First-principles data

| Compound | Space group | System | Functional | Remark | Computed VBM–CBM gap [eV] | experiment |
|---|---|---|---|---|---|---|
| orthorhombic YPt | Pnma | on the lattice of YNi | PBEsol | - | 0.00 | - |
| orthorhombic Sb2Se3 | Pnma | +1.5% biaxial strain in the (100) plane | HSE06@PBE | - | 1.26 | unstrained Sb2Se3 (orthorhombic, Pnma): band gap 1.2 eV (0 K, approximate) |
| CoPd5Cl2 | - | sheet | HSE06 | - | 0.00 | - |
| trigonal HfSiO4 | P-3m1 | - | GLLB-SC | - | 8.09 | HfSiO4 (amorphous): band gap 6.0 eV |
| trigonal Sb2O3 | P-3m1 | at 3 GPa | PBE | - | 0.38 | Sb2O3 (senarmontite, Fd-3m) at ambient pressure: band gap 4.2 eV |
| trigonal ordered GaTe0.25Se0.75 | P3m1 | +1.2% uniaxial strain along [11-20] | PBE0@PBE | - | 1.73 | - |
| rhombohedral ordered Cd0.5Hg0.5Se | R3m | - | r2SCAN+rVV10 | doubtful: so small a gap may close between the k-points | 0.02 | - |
| InCr3O4Cl4 | - | ultrathin sheet, +1.5% biaxial strain in its plane | PBEsol | - | 0.91 | - |
| tetragonal Cd2ZnTe3 | I-4m2 | at 2 GPa | HSE06@PBE | - | 1.78 | - |
| KHAs2O6 | P21/c | +3.6% biaxial strain in the (100) plane | HSE06@PBE | - | 4.43 | - |
| cubic PbHfO3 | Pm-3m | at 4 GPa | r²SCAN | - | 2.90 | PbHfO3 (perovskite, Pbam) at ambient pressure: band gap 3.4 eV (optical measurement) |
| tetragonal La2SbO2 | I4/mmm | - | PBEsol | - | 0.00 | La2SbO2 (anti-ThCr2Si2 type tetragonal, I4/mmm): band gap 0.17 eV (film, optical absorption) |
| rhombohedral MgSiN2 | R3m | +3% biaxial strain in the (0001) plane | GW (G0W0 from PBE) | - | 2.59 | unstrained MgSiN2 (Pna21): band gap 5.6 eV (X-ray emission and absorption) |
| GeSb2Te4 | - | sheet, +0.75% biaxial strain in its plane | PBEsol | - | 0.27 | - |
| rhombohedral SbTaC2 | R3m | - | r2SCAN+rVV10 | - | 0.97 | - |
| orthorhombic Ta2NbSi6 | C222 | +4.5% shear strain between [100] and [001] | WC | - | 0.00 | - |
| beta-MoSi2 | P6_222 | - | TPSS | doubtful: the gap is so narrow that the bands may be crossed or inverted | 0.09 | - |
| YScAs2 | P4/mmm | - | HSE06 | - | 0.00 | - |
| monoclinic PdNiGeSi | P2_1/m | +4.5% biaxial strain in the (001) plane | r²SCAN | - | 0.00 | - |
| monoclinic BiSbSe3 | C2/m | - | r2SCAN+D3(BJ) | - | 0.71 | - |
| orthorhombic PtRuGeSi | Pmc2_1 | - | r²SCAN | - | 0.00 | - |
| tetragonal Ru2Pb3 | P-4c2 | on the lattice of Ru2Sn3 | PBEsol | doubtful: the gap is so narrow that the bands may be crossed or inverted | 0.09 | - |
| hexagonal ordered Si0.5Sn0.5 | P6_3mc | - | r²SCAN | - | 0.46 | - |
| hexagonal WVSe4 | P-6m2 | -2.25% uniaxial strain along [1-100] | LDA | - | 0.00 | - |